{"formula": "Ca2PtPd", "sg": "P4/mmm", "xc": "PET-OMat-S (machine-learned potential)", "volume [Å³ per atom]": 22}
{"formula": "Hf2GaSb3", "sg": "P-4m2", "case": "6 GPa", "xc": "vdW-DF3-opt2", "volume [Å³ per atom]": 21}
{"formula": "RhCu", "sg": "Amm2", "xc": "HSE06", "volume [Å³ per atom]": 13}
{"formula": "Pt3Ga", "sg": "Fmmm", "lab value": "Pt3Ga (P4/mbm): volume 14.76 Å³/atom (diffraction)", "xc": "r2SCAN", "volume [Å³ per atom]": 15}
{"formula": "Ir2NiAgAl4", "sg": "Cmmm", "xc": "HISS", "volume [Å³ per atom]": 13}
{"formula": "NbSe2Cl2", "sg": "C2/m", "lab value": "NbSe2Cl2 (P-1): volume 23.68 Å³/atom (diffraction)", "xc": "rVV10", "volume [Å³ per atom]": 24}
{"formula": "ZrNbGe2Sb2", "sg": "P4mm", "case": "-2% biaxial strain parallel to (001)", "xc": "r2SCAN", "volume [Å³ per atom]": 20}
{"formula": "Cs2HfF6", "sg": "P-3m1", "lab value": "volume 19.65 Å³/atom (diffraction)", "xc": "vdW-DF-C09", "volume [Å³ per atom]": 18}